DFT results

HSE06 predicts that Tl2TaF7 in P-4m2, no. 115 has a theoretical band-gap energy of 5.8 eV.

r²SCAN+rVV10 gives cubic antiperovskite Sr3BiN a magnetization M of 0.0 μB/atom.

r2SCAN predicts that double perovskite Ca2ScNbO6 has a magnetization M of 0.0 μB/atom.

r2SCAN predicts that HfCd in Pm-3m, no. 221 has a ρ_calc of 11.62 g/cm^3, a formation energy with respect to competing phases of 137 meV/atom, an E_coh of 3.67 eV atom⁻¹ and a total DOS at the Fermi energy of 0.25 per eV per atom.

HSE06 gives KNaB2O4 in Pmn2_1, no. 31 a volume of 14 Å3/atom.

HSE06 gives Cs2AgI in R-3m, no. 166 a theoretical E_g (direct) of 2.32 eV, a ρ_calc of 3.47 g/cm^3 and a formation energy with respect to competing phases of 67 meV/atom.

r²SCAN+rVV10 gives Tl2SiTe3 in P-1, no. 2 an enthalpy of formation of -0.2 eV atom⁻¹.

r²SCAN+rVV10 gives Bi2O2Se in Pnma, no. 62 a theoretical band-gap energy of 1.7 eV.

r²SCAN+rVV10 gives NaNiO2 in Pmmn, no. 59 a maximum on-site magnetic moment of 0.75 μB, a magnetisation μ_0M of 0.00 T and a min(E_non-FM) − E_FM of -94 meV per magnetic atom. Experiment gives NaNiO2 (monoclinic Jahn-Teller distorted layered structure, C2/m) an ordered moment of 1 μB (powder, for Ni, neutron diffraction).

HSE06 predicts that RbTlTe2 in I-4, no. 82 has a theoretical band-gap energy of 0.6 eV.

r²SCAN+rVV10 predicts that CoFe2S6 in P21 has a magnetization M of 0.1 μB/atom.

r2SCAN gives Rb2SnTeO6 in P-31c, no. 163 a ρ_calc of 5.11 g/cm^3 and an E_coh of 4.03 eV atom⁻¹.

DD-r²SCANH with spin-orbit coupling gives AuBr in P4_2/ncm, no. 138 a difference between the lowest direct and fundamental band gaps (E_dir − E_g) in DD-r2SCANH of 0.00 eV.

r2SCAN gives K4CoO2I in Immm a ρ_calc of 2.45 g/cm^3, a formation energy with respect to competing phases of 116 meV/atom, an E_coh of 3.10 eV atom⁻¹ and a total DOS at the Fermi energy of 0.23 per eV per atom.

derived from diffusion Monte Carlo on cohesion (with LDA's fixed nodes, against r²SCAN+rVV10) predicts that CdI2-type MgI2 in P-3m1, no. 164 has a DMC lowering of the cohesive energy of 0.10 eV atom⁻¹.

HSE06 predicts that Li4Sb2S5 in C2/m, no. 12 has a theoretical band-gap energy of 0.7 eV.

r²SCAN+U predicts that LuFe2O4 in Pm, no. 6 has a theoretical band-gap energy of 1.1 eV. Experimentally, LuFe2O4 (R-3m) has an optical gap of 0.5 eV (roughly, the onset of charge transfer from Fe²⁺ to Fe³⁺, at an unstated temperature, from optical transmittance, on a single crystal).

r²SCAN+rVV10 predicts that KBe2(BO3)Cl2 in R32, no. 155 has a shear modulus μ of 33 GPa and an E of 83.1 GPa.

r²SCAN+rVV10 predicts that Rb2BrF in R-3m, no. 166 has a ρ_calc of 3.79 g/cm^3, a formation energy with respect to competing phases of 54 meV/atom and an E_coh of 3.40 eV atom⁻¹.

r²SCAN+U predicts that Ba2NiIrO6 in Fm-3m, no. 225 has a maximum on-site magnetic moment of 1.76 μB, a magnetisation μ_0M of 0.45 T and a min(E_non-FM) − E_FM of 4 meV per magnetic atom.

r2SCAN gives Y3FeNi2Al3 in P-62m a maximum on-site magnetic moment of 2.30 μB, a magnetisation μ_0M of 0.00 T, a magnitude of the spin polarisation of the Fermi-level density of states of 0.0 % and a min(E_non-FM) − E_FM of -26 meV per magnetic atom.

HSE06 predicts that CsI in Cmcm, no. 63 has a theoretical band-gap energy of 4.7 eV. When CsI (Pm-3m) is measured, the band gap is 6.2 eV.

r2SCAN gives gamma-GaSe a magnetization M of 0.0 μB/atom.

r²SCAN+rVV10 predicts that Na12O5Cl2 in I4/mmm, no. 139 has a shear modulus μ of 21 GPa and an E of 51 GPa.

r²SCAN+rVV10 predicts that Ac2ZrO4I2 in I4/mmm, no. 139 has a ρ_calc of 7.31 g/cm^3, a formation energy with respect to competing phases of 223 meV/atom and an E_coh of 6.22 eV atom⁻¹.

r2SCAN gives Mg2RhB2 in Cmmm, no. 65 an incompressibility of 133 GPa.

r2SCAN predicts that GdIr2Be2 in I4/mmm, no. 139 has a ρ_calc of 12.30 g/cm^3, a formation energy with respect to competing phases of 118 meV/atom, an E_coh of 5.76 eV atom⁻¹ and a total DOS at the Fermi energy of 0.33 per eV per atom.

PBE predicts that CrAsS4 in P2/m, no. 10 has an enthalpy of formation of -0.3 eV atom⁻¹.

r2SCAN gives Ti2NiBe3 in R-3m a volume of 11 Å3/atom.

r2SCAN gives Mn2Cu2AsP in C222 a volume of 16 Å3/atom.

r2SCAN predicts that YScO3 in R3c, no. 161 has a magnetization M of 0.0 μB/atom.

HSE06 predicts that Cs2ThF6 in P-3, no. 147 has a magnetization M of 0.0 μB/atom.